{"compound": "manganese orthosilicate", "space_group": "Pnma", "method": "HSEsol", "remark": "in its own antiferromagnetic order", "net magnetic moment μ [μB/atom]": 0.00}
{"compound": "LuFe2O4", "space_group": "R-3m", "measured": "net moment = 0.414 μB/atom (a saturated moment, from the magnetisation)", "method": "PBE0", "remark": "in its own antiferromagnetic order", "net magnetic moment μ [μB/atom]": 0.00}